Crystal & Space group & Theory & Volume [Å³ per atom] & lab value \\
\hline
zinc-blende CdS & F-43m & DFT-PBE & 26.2 & volume 24.81 Å³/atom (diffraction) \\
monoclinic GaAlO$_3$ & C2/m & MACE-MPA-0+D3(BJ) (machine-learned potential) & 10.2 & - \\
AlGa$_2$YN$_4$ & Pm & DFT-PBEsol & 12.6 & - \\
In$_4$Sr$_3$BaO$_{10}$ & P1 & DFT-PBE & 16.5 & - \\
In$_5$P$_4$As & Imm2 & DFT-PBE & 27.0 & - \\
claudetite (As2O3) & P21/c & PBE+D3(BJ) & 15.7 & volume 16.25 Å³/atom (100 K, diffraction) \\
Bi$_4$Ag$_4$Se$_7$S & R3m & DFT-PBEsol & 23.5 & - \\
CdZnBi$_4$S$_8$ & I$\bar{4}$ & PBE+D3 & 26.2 & - \\
Ni$_2$Fe$_3$ & I4/mmm & DFT-PBE & 11.4 & - \\
marcasite-type RuSb$_2$ & Pnnm & PET-OMat-S (machine-learned potential) & 21.8 & volume 21.05 Å³/atom (diffraction) \\
GeHf$_3$O$_8$ & P$\bar{4}$m2 & DFT-PBEsol & 27.3 & - \\
NbTa$_3$Al$_4$O$_{16}$ & Immm & DFT-PBEsol & 10.3 & - \\